DFT results

SnPb5S5Se in P3m1, trigonal, +2.4% isotropic strain within the (0001) plane; DFT (r2SCAN); lattice parameter along the a axis: 4.330 Å; c: 20.22 Å; ρ_calc: 7.051 g/cm^3; mean nearest-neighbor separation: 3.000 Å; shortest Se–X distance (X in the first shell): 3.033 Å; longest Se bond length in the first coordination shell: 3.086 Å
Ru2SrSi2 in I4/mmm, tetragonal; DFT (r2SCAN); lattice parameter along the a axis: 4.244 Å; c: 10.18 Å; ρ_calc: 6.264 g/cm^3; mean nearest-neighbor separation: 2.551 Å; average distance d_avg from Si to the 4 nearest atoms: 2.361 Å
HfZnN2 in P3m1, trigonal; DFT (r2SCAN); lattice parameter along the a axis: 3.239 Å; c: 5.280 Å; ρ_calc: 9.411 g/cm^3; mean nearest-neighbor separation: 2.029 Å
VTe2 in P-3m1; rVV10; lattice parameter along the a axis: 3.751 Å; c: 6.541 Å; ρ_calc: 6.376 g/cm^3; mean nearest-neighbor separation: 2.742 Å [experimental value: a = 3.689, c = 6.405 Å (CdI2 type)]
PtCoO2 in R-3m, +1.2% biaxial strain in the (0001) plane; DFT (r2SCAN); lattice parameter along the a axis: 2.857 Å; c: 17.69 Å; ρ_calc: 11.39 g/cm^3; mean nearest-neighbor separation: 1.928 Å; shortest Co–X distance (X in the first shell): 1.905 Å; longest Co bond length in the first coordination shell: 1.905 Å [experimental value: unstrained PtCoO2 (delafossite, R-3m): a = 2.82, c = 17.8 Å]
Mo3WTa in I4mm, tetragonal; DFT (r2SCAN); lattice parameter along the a axis: 3.175 Å; c: 15.97 Å; ρ_calc: 13.47 g/cm^3; mean nearest-neighbor separation: 2.733 Å
PtCo in Pmma, orthorhombic; DFT (PBEsol); lattice parameter along the a axis: 4.254 Å; lattice constant b: 2.673 Å; c: 4.557 Å; ρ_calc: 16.28 g/cm^3; mean nearest-neighbor separation: 2.582 Å [experimental value: PtCo (phase not stated): density 15.7 g/cm³ (X-ray density)]
MoSiGe in P3212, trigonal; hybrid DFT (HSE06); lattice parameter along the a axis: 4.674 Å; c: 6.653 Å; ρ_calc: 7.785 g/cm^3; mean nearest-neighbor separation: 2.590 Å; shortest Si–X distance (X in the first shell): 2.590 Å; longest Si bond length in the first coordination shell: 2.710 Å